DFT results

Task: estimate the PBEsol result for β-Sn [I41/amd] (+3% biaxial strain in the (001) plane, other dimensions held).
Answer: electronic density of states near the Fermi level (within about 0.2 eV) 0.502 states/eV per atom, avg. Fermi velocity vF 12.49 10⁵ m/s, elastic strain energy 17.24 meV/atom and mean in-plane normal stress in the tension-positive convention 3.416 GPa

Task: estimate the r²SCAN result for ScGaAl2N4 [Cm] (-4.5% uniaxial strain along [010]).
Answer: electron band mass 0.31 mₑ

Q: What does LDA give for GeSb2Se4 [I-4m2] (at 1.5 GPa)?
A: The average volume per atom is 24.4 Å^3/atom.

Task: estimate the LAK result for monoclinic caesium dihydrogen phosphate [P21/m] (remark: doubtful).
Answer: directionally averaged hole effective mass (harmonic mean) 5.434 mₑ

Task: estimate the SevenNet-l3i5 (machine-learned potential) result for Cd3SiO [Pm-3m].
Answer: modulus of rigidity (Hill average) 9.63 GPa, polycrystalline Young's modulus (Hill) 27.54 GPa, elastic stiffness constant C11 112.8 GPa, elastic stiffness constant C12 41.69 GPa, elastic stiffness constant C44 2.29 GPa and ν_VRH 0.430

Task: estimate the r²SCAN+rVV10 result for TaGe2Sb [P3m1] (remark: doubtful: it includes the strain energy of another functional's geometry).
Answer: E_form 0.37 eV per atom

Q: What does PBE give for ScNbO4 [P-4m2]?
A: The average volume per atom is 10.8 Å^3/atom.

Task: estimate the PBE0 result for TaSbO5 [P1] (P1 order with 67% unlike pairs).
Answer: calculated band gap 4.32 eV

Q: What does LDA give for YFe3 [R-3m]?
A: The electronic density of states near the Fermi level (within about 0.4 eV) is 1.143 states/eV per atom and the electron spin polarization in an energy window around EF is -22.96 %.

Task: estimate the GFN1-xTB (tight binding) result for Ag3CuI4 [R-3m] (remark: doubtful).
Answer: directionally averaged hole effective mass (harmonic mean) 0.442 mₑ

Task: estimate the GFN1-xTB (tight binding) result for In4AlP5 [R3m].
Answer: average volume per atom 25.4 Å^3/atom

Q: What does HSE03 give for In2PSb [R3m]?
A: The calculated band gap is 0.00 eV.

Task: estimate the PET-OMAD-S (machine-learned potential) result for TaNbC2 [P4/mmm].
Answer: elastic stiffness constant C44 100.3 GPa

Task: estimate the r²SCAN result for YScN2 [P4/mmm].
Answer: directionally averaged hole effective mass (harmonic mean) 0.364 mₑ

Q: What does PBEsol give for Ba2LaSbO6 [R-3] (remark: doubtful: it includes the strain energy of another functional's geometry)?
A: The E_form is -2.74 eV per atom.

Task: estimate the PET-OMat-S (machine-learned potential) result for NiFe [R-3m] (+1.5% biaxial strain in the (0001) plane).
Answer: elastic strain energy 5.147 meV/atom and mean in-plane normal stress in the tension-positive convention 4.766 GPa

Q: What does LDA give for AlB3N4 [Imm2] (remark: doubtful: it includes the strain energy of another functional's geometry)?
A: The E_form is -1.30 eV per atom.

Q: What does PBEsol give for Mo4AlSe8 [F-43m]?
A: The E_form is -0.66 eV per atom.

Task: estimate the PBEsol result for Ti3C2Ge [P63/mmc] (+1.6% biaxial strain in the (0001) plane).
Answer: calculated band gap 0.00 eV
When unstrained Ti3C2Ge (MAX phase, P63/mmc) is measured, the band gap is 0 eV (a metal, no gap).

Task: estimate the EAM (force field) result for WMoAl10 [P312] (+1% uniaxial strain along [1-100]).
Answer: elastic strain energy 0.331 meV/atom and σ (uniaxial, tension positive) 0.601 GPa

Q: What does PET-OMat-S (machine-learned potential) give for a nanosheet of ZrSSe (remark: without LO-TO splitting)?
A: The maximum zone-center phonon frequency (no LO-TO splitting) is 313 cm⁻¹.

Task: estimate the PBEsol result for HfZrGe2O8 [I-4m2] (-3% biaxial strain in the (001) plane).
Answer: frequency of the lowest Γ-point optical mode (negative values denote imaginary frequencies) -33.63 cm⁻¹, average ε∞ 4.418, direction-averaged n(0) 2.102 and birefringence (ne − no) 0.092

Q: What does MACE-MPA-0+D3(BJ) (machine-learned potential) give for platinum disulphide (PtS2) [P-3m1] (-1% biaxial strain in the (0001) plane) (remark: doubtful: it relaxed to a cell whose proportions differ from the given one's by over 8%)?
A: The frequency of the lowest Γ-point optical mode (negative values denote imaginary frequencies) is 280.5 cm⁻¹.

Task: estimate the PBE result for Ca5Ge3H [I4/mcm].
Answer: lattice parameter along the a axis 7.756 Å, c-axis lattice parameter 14.51 Å, theoretical density 3.191 g cm⁻³, mean NN distance 2.576 Å, shortest bond length from Ge to its first coordination sphere 2.581 Å and d_max from Ge to its first coordination shell 3.878 Å
When Ca5Ge3H (I4/mcm) is measured, a = 7.722, c = 14.66 Å.